DFT results

Crystal  Space group  System  observed  Functional  Remark  Calculated minimum direct band gap [eV]
ThSiO4  I41/amd  (110) surface, 5.0 Å film  -  DFT-HSE06  -  5.347
Mg2Be4P3N  Cm, No. 8  -  -  HSE06@PBE  -  1.255
ordered Mg0.5Zn0.5O(10-10) surface  R-3m, No. 166  5.3 Å film  Mg0.5Zn0.5O (alloy, P63mc): band gap = 4.5 eV (film)  HSE06@PBE  -  2.842
ordered Ge0.75Si0.25(11-20) surface  P3m1, No. 156  5.9 Å film, hydrogen-capped  -  MS2  -  2.635
Be3CdS2Te2(11-20) surface  R3m, No. 160  7.8 Å film  -  DFT-PBE  -  1.921
Al5PAs3Sb  Imm2  (010) surface, 6.1 Å film  -  HSEsol  doubtful: the cell's symmetry or starting geometry may have kept it from a lower structure  0.859
SbVC2  R3m, No. 160  two-dimensional (2D) nanosheet, 1 layer  -  DFT-HSE06  doubtful: the step to a band edge, which was taken from another method's bands, may not hold here  1.978
CsYHgSe3  Cmcm  (110) surface, 12.2 Å film  bulk CsYHgSe3 (Cmcm): band gap = 2.54 eV (single crystal, (001) face, single-crystal optical absorption)  rev-vdW-DF2  -  1.920
ordered GeS0.5Se0.5  Pmc2_1, No. 26  two-dimensional (2D) nanosheet, 1 layer  bulk GeS0.5Se0.5 (alloy, Pnma): smallest direct gap = 1.38 eV (polarised absorption and photoreflectance)  HSE06@PBE  -  1.946
YAlO3  R-3c  -  -  DFT-PBE  -  5.158
InAlP2  P-4m2  (100) surface, 10.0 Å film  Al0.5In0.5P (alloy, F-43m): smallest direct gap = 2.69 eV (film, 5 K)  DFT-r2SCAN  -  1.667
InAlCTe  R3m, No. 160  -  -  HSE06@PBE  -  1.117
Ga2AlAs3(11-20) surface  P3m1, No. 156  8.1 Å film  -  PBE+D3(BJ)  -  1.310
ordered Cd0.5Hg0.5S  Pmn2_1, No. 31  -  -  HSE06@PBE  -  1.158
CdSnS2  R3m  -  -  PBE0@PBE  -  1.966
aluminum nitride  -  (0001) thin film, about 15 Å thick  -  HSE06@PBE  -  4.408